First-principles data

manganese germanium diarsenide (No. 122) by r²SCAN+D4 -> unit-cell edge length a 5.801 Å, c-axis lattice parameter 11.010 Å
YAuGe (yttrium gold germanide) (No. 186) by r²SCAN0 -> T_Debye 302 K; vs observed: Debye temperature 289 K (calorimetric, T^3 term of the low-temperature specific heat)